{"compound": "K3SrCe2O6", "space_group": "C2/m", "method": "HSE06", "calculated least direct gap [eV]": 0.55}
{"compound": "Na2HgTe2", "space_group": "Ibam", "method": "HSE06", "calculated least direct gap [eV]": 1.70, "calculated band gap with spin-orbit coupling [eV]": 1.04, "calculated least direct gap with spin-orbit coupling [eV]": 1.47}
{"compound": "monoclinic BaNpO2(PO4)·H2O", "space_group": "No. 14", "method": "HSE06", "calculated least direct gap [eV]": 4.13}
{"compound": "MnV2S4", "space_group": "C2/m", "method": "HSE06", "calculated least direct gap [eV]": 1.57}
{"compound": "monoclinic InPaB2O6", "space_group": "No. 15", "method": "HSE06", "calculated least direct gap [eV]": 3.03, "calculated band gap with spin-orbit coupling [eV]": 2.87, "calculated least direct gap with spin-orbit coupling [eV]": 2.88}
{"compound": "monoclinic HfEr2Rb2Te6", "space_group": "No. 12", "method": "r²SCAN+rVV10", "remark": "4f levels left out", "calculated least direct gap [eV]": 1.57, "calculated band gap with spin-orbit coupling [eV]": 0.77, "calculated least direct gap with spin-orbit coupling [eV]": 1.21}
{"compound": "orthorhombic NpSr2O4", "space_group": "No. 55", "method": "r²SCAN+U", "calculated least direct gap [eV]": 2.10, "calculated band gap with spin-orbit coupling [eV]": 2.04}
{"compound": "monoclinic PuCe2Cs3Te6", "space_group": "No. 12", "method": "HSE06", "calculated least direct gap [eV]": 2.23}
{"compound": "NH4NaNi3(P2O7)2·2H2O", "space_group": "C2/c", "method": "HSE06", "calculated least direct gap [eV]": 5.80}
{"compound": "tetragonal In3CuAs2Se2", "space_group": "No. 115", "method": "HSE06", "calculated least direct gap [eV]": 0.47, "calculated band gap with spin-orbit coupling [eV]": 0.38, "calculated least direct gap with spin-orbit coupling [eV]": 0.38}
{"compound": "tetragonal BiF5", "space_group": "No. 87", "method": "HSE06", "calculated least direct gap [eV]": 4.44, "calculated band gap with spin-orbit coupling [eV]": 4.15, "calculated least direct gap with spin-orbit coupling [eV]": 4.46}
{"compound": "Rb3Ca2BiO6", "space_group": "C2/m", "method": "r2SCAN", "calculated least direct gap [eV]": 2.40, "calculated band gap with spin-orbit coupling [eV]": 2.26}
{"compound": "orthorhombic MgK2CsBr5", "space_group": "No. 71", "method": "HSE06", "calculated least direct gap [eV]": 5.15, "calculated band gap with spin-orbit coupling [eV]": 5.08}
{"compound": "triclinic Pu2Fr3Cl8", "space_group": "No. 2", "method": "HSE06", "calculated least direct gap [eV]": 0.58}
{"compound": "Sr2CoTaO6", "space_group": "C2/m", "method": "HSE06", "calculated least direct gap [eV]": 3.97, "calculated band gap with spin-orbit coupling [eV]": 3.94}
{"compound": "C10H15LiO2S", "space_group": "P-1", "method": "HSE06", "calculated least direct gap [eV]": 4.98, "calculated band gap with spin-orbit coupling [eV]": 4.98}
{"compound": "half-Heusler BiCoHf", "space_group": "No. 216", "method": "GW (G0W0@r²SCAN)", "calculated least direct gap [eV]": 1.85, "quasiparticle weight at valence top": 0.69, "quasiparticle weight at conduction bottom": 0.71, "calculated band gap with spin-orbit coupling [eV]": 1.20, "calculated least direct gap with spin-orbit coupling [eV]": 1.79}
{"compound": "orthorhombic Rb2PO3F", "space_group": "No. 62", "method": "HSE06", "calculated least direct gap [eV]": 6.24, "calculated band gap with spin-orbit coupling [eV]": 6.24}
{"compound": "triclinic C6H18MgN4O12S2", "space_group": "No. 2", "method": "HSE06", "calculated least direct gap [eV]": 6.20, "calculated band gap with spin-orbit coupling [eV]": 6.18}
{"compound": "cubic Cr4MnCoS8", "space_group": "No. 216", "method": "HSE06", "calculated least direct gap [eV]": 2.31}
{"compound": "BaSrF4", "space_group": "P4/mmm", "method": "HSE06", "calculated least direct gap [eV]": 8.75, "calculated band gap with spin-orbit coupling [eV]": 8.52}
{"compound": "tetragonal K3Rb2S3", "space_group": "No. 87", "method": "HSE06", "calculated least direct gap [eV]": 2.79, "calculated band gap with spin-orbit coupling [eV]": 2.68}
{"compound": "K2Mg3SiAs4", "space_group": "C222", "method": "r²SCAN+rVV10", "calculated least direct gap [eV]": 1.65}
{"compound": "orthorhombic BaSbO2I", "space_group": "No. 63", "method": "HSE06", "calculated least direct gap [eV]": 3.70, "calculated band gap with spin-orbit coupling [eV]": 3.55, "calculated least direct gap with spin-orbit coupling [eV]": 3.67}
{"compound": "orthorhombic MgB2C2", "space_group": "No. 58", "method": "GW (G0W0@r²SCAN)", "calculated least direct gap [eV]": 2.80, "quasiparticle weight at valence top": 0.78, "quasiparticle weight at conduction bottom": 0.79}
{"compound": "monoclinic MnCsICl6", "space_group": "No. 5", "method": "HSE06", "calculated least direct gap [eV]": 1.39, "calculated band gap with spin-orbit coupling [eV]": 1.30}
{"compound": "monoclinic Ba2SbAs", "space_group": "No. 8", "method": "HSE06", "calculated least direct gap [eV]": 0.38, "calculated band gap with spin-orbit coupling [eV]": 0.26, "calculated least direct gap with spin-orbit coupling [eV]": 0.36}
{"compound": "monoclinic ScAuS2", "space_group": "No. 15", "method": "HSE06", "calculated least direct gap [eV]": 2.07, "calculated band gap with spin-orbit coupling [eV]": 1.79, "calculated least direct gap with spin-orbit coupling [eV]": 1.99}
{"compound": "NaAlP2S6", "space_group": "Fdd2", "method": "HSE06", "calculated least direct gap [eV]": 3.76, "calculated band gap with spin-orbit coupling [eV]": 3.70}
{"compound": "monoclinic MnBi2Te4", "space_group": "No. 12", "method": "HSE06", "calculated least direct gap [eV]": 1.38, "experiment": "MnBi2Te4 (R-3m): band gap 0.17 eV (single crystal, 30 K, infrared interband onset)"}
{"compound": "orthorhombic Na5RbP2", "space_group": "No. 71", "method": "HSE06", "calculated least direct gap [eV]": 0.52, "calculated band gap with spin-orbit coupling [eV]": 0.51}
{"compound": "orthorhombic RbSrB3H12", "space_group": "No. 33", "method": "r2SCAN", "calculated least direct gap [eV]": 6.35}